Simulation summary

Within r2SCAN meta-GGA, tetragonal AlPd2I (I4/mmm) is found to have a width of the hyperbolic range of photon energy of 0.14 eV, a chroma C* of 4, a lightness L* of 64, a redness a* of 4, a yellowness b* of -1 and a least plasma energy over polarisations of 0.54 eV.
carrollite (Co2CuS4) was studied in r2SCAN meta-GGA, where its phonon-limited resistivity at 300 K equals 93.2 μΩ cm. Experiment gives it a resistivity of 400 μΩ cm (spinel, 300 K, p-type metal).
trigonal NbZrCAs (P-3m1) was studied in r2SCAN meta-GGA, where its phonon-limited resistivity at 300 K equals 20.9 μΩ cm.
tetragonal CoLi2H4 (I4/mmm) was studied in linear response in PBEsol, where its electron-phonon coupling λ equals 0.07.
Within r2SCAN+rVV10, monoclinic NbO4Cl (Pc) is found to have a static permittivity of 21.5.
Within r2SCAN meta-GGA, ScCuBe (P-6m2) is found to have a volume of 14.7 Å³/atom.
tetragonal Ta2B (I4/m) was studied in r2SCAN meta-GGA, where its net moment equals 0.00 μB/atom.
Within HSE06 hybrid DFT, cubic Cs2GeF6 (Fm-3m) is found to have a volume of 21.1 Å³/atom. Experimentally, it has a volume of 20.18 Å³/atom (diffraction).
Within r2SCAN+rVV10, LiSCN (Pmmn) is found to have a volume of 14.8 Å³/atom.
Within r2SCAN meta-GGA, tetragonal RuAcGe (P4/nmm) is found to have a net moment of 0.00 μB/atom.
tetragonal Pd5LiSe (P4/mmm) was studied in DFT (PBEsol), where its phonon-limited resistivity at 300 K equals 16.0 μΩ cm.
α-GeTe (R3m) was studied in HSE06 hybrid DFT, where its calculated band gap equals 0.80 eV. Experimentally, it has an optical gap of 0.5 eV.
monoclinic CdLiBSe3 (Cc) was studied in r2SCAN meta-GGA, where its energy of formation equals -0.65 eV/atom.
Within r2SCAN meta-GGA, rhombohedral SnF3 (R-3) is found to have an electronic permittivity of 2.62, a lowest optical vibration at Γ of 85 cm⁻¹, a highest vibration at Γ, with the longitudinal shift of 592 cm⁻¹ and a mean frequency of the polar vibrations of 116 cm⁻¹.
cubic PdSiSe (P2_13) was studied in r2SCAN+rVV10, where its lowest optical vibration equals 116 cm⁻¹ and its highest vibration at Γ, with the longitudinal shift equals 372 cm⁻¹.
tetragonal TlCsC4O4 (I-4m2) was studied in r2SCAN meta-GGA, where its energy of formation equals -0.83 eV/atom.
cubic RhBaH8 (Fm-3m) was studied in isotropic Eliashberg theory in r2SCAN, where its superconducting temperature by isotropic Eliashberg theory equals 52.3 K.
cubic HgY2S4 (Fd-3m) (temperature: 300) was studied in Boltzmann equation in r2SCAN, where its mean lattice thermal conductivity in r2SCAN at 300 K equals 1.7 W/(m K).
MgBrCl (P3m1) was studied in r2SCAN+rVV10, where its energy of formation equals -1.96 eV/atom.
rhombohedral SnInNi3S2 (R-3m) was studied in r2SCAN meta-GGA, where its volume equals 16.0 Å³/atom.
tetragonal SnInAu2Li4 (I-42d) was studied in r2SCAN meta-GGA, where its net moment equals 0.00 μB/atom.
monoclinic Hg2BO3 (C2/m) was studied in r2SCAN+rVV10, where its energy of formation equals -1.21 eV/atom.
Within HSE06 hybrid DFT, orthorhombic Nb2CsHO5 (Pna2_1) is found to have a calculated least direct gap of 3.57 eV.
SrCo2Ga3Al6 (P6/mmm) was studied in r2SCAN meta-GGA, where its volume equals 17.3 Å³/atom.
trigonal TeI (P-3m1) was studied in vdW-DF-cx, where its density equals 5.58 g/cm³. As measured, TeI (β, C2/m) has a density of 5.56 g/cm³ (single crystal, X-ray density, X-ray diffraction).
triclinic CuY3O6 (P-1) was studied in r2SCANh, where its net moment equals 0.00 μB/atom.
tetragonal Rb2N3Br (P4/mbm) was studied in r2SCAN+rVV10, where its density equals 3.50 g/cm³, its energy above competing phases equals -7 meV/atom and its cohesive energy equals 3.75 eV/atom.
Within the Wannier-Mott model (on r2SCAN's masses and permittivity), monoclinic Ga2CuTe3I (Cm) is found to have a radius of the exciton by the Wannier-Mott model of 24.6 Å and a binding energy of the exciton by the Wannier-Mott model of 0.033 eV.
orthorhombic La2SiO4Se (Pbcm) was studied in HSE06 hybrid DFT, where its static permittivity equals 24.9.
cubic ScB12 was studied in r2SCAN meta-GGA, where its density equals 2.86 g/cm³, its energy above competing phases equals -18 meV/atom, its cohesive energy equals 6.25 eV/atom and its states at Fermi level equals 0.08 per eV per atom. Experimentally, it has a density of 2.836 g/cm³ (cubic, X-ray density).
orthorhombic Hg2AgTe2I (Cmc2_1) was studied in r2SCAN meta-GGA, where its energy of formation equals -0.24 eV/atom.
Rb5LiMoO6 (P-42m) was studied in r2SCAN meta-GGA, where its quadrupole resonance frequency of ⁷Li equals 0.406 MHz and its quadrupole coupling of ⁷Li equals 0.812 MHz.